[MACE-MPA-0 (machine-learned potential)] Cu₃Pb in P6̄m2: ΔEf = 0.36 eV atom⁻¹
[r²SCAN] NaRb₅Se₃ in P6̄2m (remark: doubtful: it includes the strain energy of another functional's geometry): ΔEf = -1.11 eV atom⁻¹
[GGA-PBE] AlCu₃In₂O₆ in C2/m (remark: doubtful: it includes the strain energy of another functional's geometry): ΔEf = -1.38 eV atom⁻¹
[AM05] cubic BiRb₃ (remark: doubtful: it includes the strain energy of another functional's geometry): ΔEf = -0.28 eV atom⁻¹
[SevenNet-0 (machine-learned potential)] S₃Se₃Sn₂Ti in P3m1 (remark: doubtful: it includes the strain energy of another functional's geometry): ΔEf = -0.60 eV atom⁻¹
[r²SCAN] MnP-type PW (remark: doubtful: it includes the strain energy of another functional's geometry): ΔEf = -0.38 eV atom⁻¹
[GGA-PBE] ordered Hf₀.₅Zr₀.₅O₂ in P2₁/m (remark: doubtful: it includes the strain energy of another functional's geometry): ΔEf = -3.48 eV atom⁻¹
[GGA-PBEsol] C₂Ge₃Pb₅ in I4̄m2: ΔEf = 0.87 eV atom⁻¹
[rSCAN] O₃Y₂ in R3̄c (remark: doubtful: it includes the strain energy of another functional's geometry): ΔEf = -3.90 eV atom⁻¹; vs experiment: O3Y2 (Ia-3): formation enthalpy -1906 kJ/mol (298 K)
[PET-OMAD-S (machine-learned potential)] GeSi₅ in Imm2: ΔEf = 0.00 eV atom⁻¹
[r²SCAN] ordered Ba₀.₅Ca₀.₅ZrO₃ in I4̄2m: ΔEf = -3.60 eV atom⁻¹
[GGA-PBEsol] CInScZr in P6̄m2: ΔEf = -0.69 eV atom⁻¹
[DFT-LDA] Br₅CoCs₃ in I4/mcm: ΔEf = -1.64 eV atom⁻¹
[GGA-PBEsol] ordered PbZr₀.₅Hf₀.₅O₃ in Amm2: ΔEf = -2.55 eV atom⁻¹
[PBE+D3(BJ)] AlAs₆B₅ in Amm2: ΔEf = 0.51 eV atom⁻¹
[GGA-PBE] Cu₃IrN in Pm3̄m: ΔEf = 0.47 eV atom⁻¹
[r²SCAN] HfNb₂O₆ in C222 (remark: doubtful: it includes the strain energy of another functional's geometry): ΔEf = -2.75 eV atom⁻¹
[SevenNet-l3i5 (machine-learned potential)] PtS₄V in P2/m (remark: doubtful: it includes the strain energy of another functional's geometry): ΔEf = -0.50 eV atom⁻¹
[GGA-PBE] AsILuRb in R3m (remark: doubtful: it includes the strain energy of another functional's geometry): ΔEf = -1.13 eV atom⁻¹
[PBE+D2] corundum-type O₃Ti₂ (remark: doubtful: it includes the strain energy of another functional's geometry): ΔEf = -2.96 eV atom⁻¹; vs experiment: formation enthalpy -1521 kJ/mol (298 K, Kubaschewski thermochemical tables)
[AM05] AuCuV2S4 in P-6m2 (remark: doubtful: it includes the strain energy of another functional's geometry): ΔEf = -0.58 eV atom⁻¹
[MACE-MPA-0 (machine-learned potential)] O₆RuSnSr₂ in P4/mmm: ΔEf = -2.07 eV atom⁻¹
[GGA-PBE] Pb6SSe5 in C2/m: ΔEf = -0.56 eV atom⁻¹
[r²SCAN] O₂Zr in C2/m (remark: doubtful: it includes the strain energy of another functional's geometry): ΔEf = -3.71 eV atom⁻¹; vs experiment: O2Zr (monoclinic, P21/c): formation enthalpy -258.5 kcal/mol (298 K)